Calculated properties

compound  space group  theory  remark  ω_max(Γ) [cm⁻¹]  experimental value
KTeOF3  P21, #4  r2SCAN  without LO-TO splitting  860  -
AgTiTeO6  C2/c, #15  r2SCAN  without LO-TO splitting  706  -
NaH6TeO6F  R3, #146  r2SCAN+rVV10  without LO-TO splitting  3248  -
D03 Fe3Ga  -  r2SCAN  has imaginary modes; without LO-TO splitting  290  -
tavorite-type lithium vanadium fluorophosphate  -  r2SCAN+U  without LO-TO splitting  1113  -
CaMgNiF6  P-31c, #163  r2SCAN+U  without LO-TO splitting  537  -
Ge4SeS3  Pm  r2SCAN+rVV10  has imaginary modes; without LO-TO splitting  322  -
LuGaO3  P63/mmc, #194  r2SCAN  without LO-TO splitting  719  -
Fe(BF4)F  C2/c  r2SCAN+U  has imaginary modes; without LO-TO splitting  1098  -
K2AgTaS4  Fddd, #70  r2SCAN+rVV10  has imaginary modes; without LO-TO splitting  436  -
Ba(O2)5  P4/mmm, #123  r2SCAN+rVV10  has imaginary modes; without LO-TO splitting  1607  -
chalcopyrite silver gallium sulfide  -  r2SCAN  without LO-TO splitting  359  highest zone-centre phonon 368 cm⁻¹ (a transverse E mode)